Al₇P₂As₃Bi₂ in R3m, rhombohedral was studied in DFT-r2SCAN, where its density equals 4.332 g cm⁻³, its average distance from each atom to its closest neighbor equals 2.471 Å, its a equals 4.096 Å, its unit cell dimension c equals 70.72 Å and its mean Bi-site bond distance (CN = 4) equals 2.649 Å.
Within DFT-r2SCAN, RuNi₄Al₅ in P3m1, trigonal (at 2 GPa) is found to have an a of 2.724 Å, a unit cell dimension c of 19.76 Å, a density of 6.154 g cm⁻³, an average distance from each atom to its closest neighbor of 2.438 Å and a mean Ru-site bond distance (CN = 12) of 2.639 Å.
Ca₂MnS₃ in C2/m, monoclinic (at 4 GPa) was studied in DFT-PBEsol, where its a equals 6.597 Å, its lattice parameter b equals 3.790 Å, its unit cell dimension c equals 9.184 Å, its density equals 3.345 g cm⁻³, its average distance from each atom to its closest neighbor equals 2.642 Å and its minimum first-shell distance around Ca equals 2.734 Å.
Within GAM, Tl₂MnSnTe₄ in I4̄2m, tetragonal is found to have a maximum local spin moment of 4.419 Bohr magnetons.
KLiMg₃O₄ in Cm, monoclinic was studied in DFT-r2SCAN, where its CBM effective mass equals 0.41 m₀.
Within DFT-r2SCAN, Sc₃CoZn₂ in P4/mmm, tetragonal is found to have a mean density of states in a window of roughly ±0.2 eV centred on E_F of 0.562 states/eV per atom, a spin polarization ratio near the Fermi energy of 8.01 % and a maximum local spin moment of 1.383 Bohr magnetons.
Within DFT-PBEsol, wurtzite MgTe in P63mc is found to have a cell volume per atom of 33 Å³ per atom. When it is measured, the volume is 33.00 Å³/atom (diffraction).
Within vdW-DF2, LaHAt₂ in R3m, rhombohedral is found to have a harmonic mean of the directional hole effective masses of 1.165 m₀.
indium monosulfide in P6₃/mmc, hexagonal was studied in AK13, where its harmonic mean of the directional hole effective masses equals 0.590 m₀.
Within HSE06+D3, carbon diselenide in P4₂/mnm, tetragonal (at 2 GPa, started as P41212) is found to have a relative enthalpy ΔH vs. the P42/mnm polymorph of -1.47 meV per atom.
Within PET-OMat-S (machine-learned potential), IrCo₄ in C2/m, monoclinic (remark: without LO-TO splitting) is found to have a highest-frequency Γ mode without LO–TO splitting of 247 cm⁻¹.
scheelite-type NaO₄I in I4₁/a, tetragonal (-1% biaxial strain in the (001) plane) was studied in DFT-PBEsol, where its E_strained − E_unstrained equals 0.813 meV per atom and its mean biaxial stress (tension positive) equals -0.670 GPa.
CdZnSe2 in P3m1 was studied in DFT-PBEsol, where its CBM effective mass equals 0.07 m₀.
BaHfAs2O8 in P-3m1 was studied in DFT-r2SCAN, where its density equals 5.075 g cm⁻³, its average distance from each atom to its closest neighbor equals 1.813 Å, its a equals 5.489 Å and its mean As-site bond distance (CN = 4) equals 1.686 Å.
InAsF₆ in R3̄, rhombohedral was studied in DFT-HSE06, where its cell volume per atom equals 17 Å³ per atom.
Hf2TaNbCr8 in P-4m2 was studied in DFT-PBEsol, where its ΔH_f equals -0.1 eV/atom.